First-principles data

With r²SCAN, we obtain for GaZn$_2$CuTe$_4$ (space group #121) a calculated smallest valence-to-conduction band separation at the same k-point of 1.13 eV. Calculations on dehydroxylated pyrophyllite (Al$_2$Si$_4$O$_{11}$) with HSE06 yield a calculated smallest valence-to-conduction band separation at the same k-point of 6.13 eV. With r²SCAN, we obtain for scheelite-type LaAsO$_4$ a calculated smallest valence-to-conduction band separation at the same k-point of 4.87 eV. With HSE06, we obtain for ZrAgF$_6$ (space group #87) a calculated smallest valence-to-conduction band separation at the same k-point of 3.03 eV, a D$_{calc}$ of 3.46 g/cc and an energy relative to competing phases of 11 meV atom⁻¹. With r²SCAN, we obtain for LaHS (space group #194) a calculated smallest valence-to-conduction band separation at the same k-point of 2.70 eV. With HSE06, we obtain for Y2HfO5 (space group Pnma) a calculated smallest valence-to-conduction band separation at the same k-point of 4.71 eV. With r2SCAN0, we obtain for Cs2LiGa3F12 (space group R-3m) a calculated smallest valence-to-conduction band separation at the same k-point of 9.71 eV, a D$_{calc}$ of 4.50 g/cc and an energy relative to competing phases of -22 meV atom⁻¹. Calculations on ZnGeO$_3$ ilmenite with r2SCANh yield a calculated smallest valence-to-conduction band separation at the same k-point of 4.45 eV, a D$_{calc}$ of 6.33 g/cc and an energy relative to competing phases of 17 meV atom⁻¹. In the lab, Sb5O7I (2MC, P21/c) shows an optical gap of 3.3 eV (single crystal, 298 K, optical absorption edge). In the lab, Sb5O7I (phase not stated) shows a density of 5.55 g/cm³. With HSE06, we obtain for Sb5O7I (space group Pnn2) a calculated smallest valence-to-conduction band separation at the same k-point of 3.61 eV, a calculated E$_g$^SOC of 3.36 eV, a D$_{calc}$ of 5.22 g/cc and an energy relative to competing phases of 11 meV atom⁻¹. Calculations on NaTa3O8 (space group P21/c) with r²SCAN yield a calculated smallest valence-to-conduction band separation at the same k-point of 4.19 eV. With HSE06, we obtain for CuTbS$_2$ (space group #14) (remark: 4f levels left out) a calculated smallest valence-to-conduction band separation at the same k-point of 2.18 eV. Calculations on LiTiO$_5$As (space group #62) with HSE06 yield a calculated smallest valence-to-conduction band separation at the same k-point of 5.47 eV, a calculated E$_g$^SOC of 5.34 eV, a D$_{calc}$ of 3.77 g/cc and an energy relative to competing phases of -7 meV atom⁻¹. Experimentally, Cd2SO6H2 (C2/c) has a density of 4.56 g/cm³ (β). With HSE06, we obtain for Cd$_2$SO$_6$H$_2$ (space group #15) a calculated smallest valence-to-conduction band separation at the same k-point of 4.76 eV, a D$_{calc}$ of 4.46 g/cc and an energy relative to competing phases of -33 meV atom⁻¹. Experimentally, SnCdP2 (I-42d) has a band gap of 1.17 eV (chalcopyrite, 298 K, direct). With HSE06, we obtain for chalcopyrite SnCdP$_2$ (space group #122) a calculated smallest valence-to-conduction band separation at the same k-point of 1.15 eV. Calculations on TlCsO$_2$ (space group #194) with r2SCANh yield a calculated smallest valence-to-conduction band separation at the same k-point of 2.22 eV, a calculated E$_g$^SOC of 2.10 eV and a D$_{calc}$ of 8.51 g/cc. Calculations on pyrophanite (TiMnO$_3$) with HSE06 yield a calculated smallest valence-to-conduction band separation at the same k-point of 3.48 eV. Calculations on SnMo2O8 (space group P2/c) with HSE06 yield a calculated smallest valence-to-conduction band separation at the same k-point of 4.06 eV, a D$_{calc}$ of 5.39 g/cc and an energy relative to competing phases of 62 meV atom⁻¹. With HSE06, we obtain for Ca$_2$AsI (space group #166) a calculated smallest valence-to-conduction band separation at the same k-point of 2.56 eV. Calculations on AcSeBr (space group #14) with HSE06 yield a calculated smallest valence-to-conduction band separation at the same k-point of 3.89 eV. With HSE06, we obtain for Be$_2$ZnTe$_3$ (space group #44) a calculated smallest valence-to-conduction band separation at the same k-point of 2.91 eV. Calculations on InSmBa$_2$Se$_5$ (space group #36) with HSE06 (remark: 4f levels left out) yield a calculated smallest valence-to-conduction band separation at the same k-point of 1.97 eV. In experiments on Zn3K2S4 (P2/c), the band gap is 3.7 eV (powder, diffuse reflectance). Calculations on Zn$_3$K$_2$S$_4$ (space group #72) with HSE06 yield a calculated smallest valence-to-conduction band separation at the same k-point of 3.81 eV. Calculations on Hf2ZrN4 (space group Cmcm) with HSE06 yield a calculated smallest valence-to-conduction band separation at the same k-point of 1.01 eV, a calculated E$_g$^SOC of 0.75 eV, a D$_{calc}$ of 10.03 g/cc and an energy relative to competing phases of 7 meV atom⁻¹. Calculations on C$_5$N$_4$ (space group #82) with HSE06 yield a calculated smallest valence-to-conduction band separation at the same k-point of 6.29 eV.